r2SCAN+SOC predicts that Ge4Hf3Sb4Zr (I4mm) (under 4 GPa) has a calculated band gap of 0.00 eV.

MACE-MPA-0 (machine-learned potential) gives AsBN4Si (R3) a shear modulus (Hill average) of 40.09 GPa, a Young's modulus (Hill average) of 108.6 GPa, an elastic constant C11 of 246.4 GPa, an elastic constant C12 of 85.48 GPa, an elastic constant C13 of 66.00 GPa and an elastic constant C33 of 198.0 GPa.

PBEsol gives RuNi2AgAl4 (P4/mmm) a density of states within about 0.2 eV of the Fermi level of 0.477 states/eV per atom, a shear modulus (Hill average) of 53.10 GPa, a Young's modulus (Hill average) of 143.9 GPa, an elastic constant C11 of 274.0 GPa, an elastic constant C12 of 73.40 GPa and an elastic constant C13 of 150.7 GPa.

r²SCAN predicts that PtTi2V (P4/mmm) has a formation energy of -0.57 eV/atom.

PBEsol gives CaH6IrRb (F-43m) a bulk modulus of 38 GPa.

HSEsol predicts that CoHfRuSi (F-43m) has a bulk modulus of 220 GPa.

r²SCAN predicts that Ba4CaSe5 (R-3m) (+1.12% shear strain between [0001] and [1-100]) has an energy relative to the unstrained cell of 0.430 meV/atom and a shear stress of 0.358 GPa.

r2SCAN+D3(BJ) gives CdMgMoO6Sr (F-43m) a lowest optical phonon at the zone centre (negative if imaginary) of -266.5 cm⁻¹ and a birefringence (extraordinary less ordinary index) of 0.000.

optB86b-vdW predicts that GeSH2 (Cm) has a lowest optical phonon at the zone centre (negative if imaginary) of 65.99 cm⁻¹.

r²SCAN predicts that TaHfMo4 (P-3m1) has a resistivity times mean free path, ρλ (along c) of 7.856 10⁻¹⁶ Ω m².

TM gives β-cobalt(II) pyroarsenate (under 10 GPa) a net magnetic moment of 0.55 μB/atom.

LDA predicts that Sc3GaN (P63/mmc) has a volume of 16.2 Å³/atom.

MACE-MPA-0 (machine-learned potential) gives Nb4Ni3PdTa4 (I4mm) a transverse speed of sound in a polycrystal of 2.424 km/s and an elastic Debye temperature of 321.1 K.

MACE-MPA-0 (machine-learned potential) gives C6Nb3Ta2V (P3m1) a volume of 11.0 Å³/atom.

r²SCAN gives wurtzite cadmium(II) selenide ((11-20) plane strained biaxially by -1.5%) a volume of 28.6 Å³/atom. In the lab, unstrained CdSe (P63mc) shows a volume of 28.05 Å³/atom (diffraction).

WC predicts that Mo3V (Immm) has a density of states within about 0.4 eV of the Fermi level of 0.563 states/eV per atom.